Computed values

| Formula | Space group | Method | Result | measured |
|---|---|---|---|---|
| BaAgSb | P63/mmc, no. 194 | PET-OMAD-S (machine-learned potential) | mean atomic volume 30 Å³/atom | volume = 30.99 Å³/atom (diffraction) |
| K4Mg4SbP3 | I4mm, no. 107 | DFT-PBEsol | VRH shear modulus G 18.70 GPa; polycrystalline Young's modulus (Hill) 46.01 GPa; maximum zone-centre vibrational frequency of the computational cell 333.0 cm⁻¹; mixing enthalpy with respect to P4/nmm KMgSb and P4/nmm KMgP 18.07 meV/atom; νH 0.230; speed of sound (longitudinal, polycrystalline) 4.658 km s⁻¹ | - |